TM predicts that CaPtP (space group Pmc21) has a calculated E_gap of 0.0 eV. rev-vdW-DF2 gives PtTe (space group R-3m) a calculated E_gap of 0.0 eV. As measured, PtTe (R-3m) has a band gap of 0 eV (a metal, no gap). HSEsol predicts that SnGe (space group Cm) has a calculated E_gap of 0.0 eV. HISS+SOC gives Li2PdI6 (space group P-31m) a calculated E_gap of 1.1 eV. r2SCAN+D3(BJ)-ATM predicts that SrPd2ZnAl(100) surface (space group I-4m2) (8.3 Å film) has a calculated E_gap of 0.0 eV. HSE gives a (110) film of MgRuGa (about 14 Å thick) a calculated E_gap of 0.0 eV. HSE gives ordered Hg0.75Zn0.25S(010) surface (space group Cm) (8.1 Å film) a calculated E_gap of 1.9 eV. HISS predicts that TiMo(100) surface (space group Pmmn) (4.4 Å film) has a calculated E_gap of 0.0 eV. r2SCAN+D3(BJ)-ATM+SOC gives LaIrRhAs2(100) surface (space group P4/nmm) (8.6 Å film) a calculated E_gap of 0.0 eV. HSE predicts that Mo2As2P (space group Cm) has a calculated E_gap of 0.0 eV. rev-vdW-DF2 predicts that PuRh3 (space group Pm-3m) has a calculated E_gap of 0.0 eV. In the lab, it shows a band gap of 0 eV (AuCu3 type, metallic, no gap). r²SCAN gives β-strontium carbodiimide(11-20) surface (5.9 Å film) a calculated E_gap of 2.5 eV.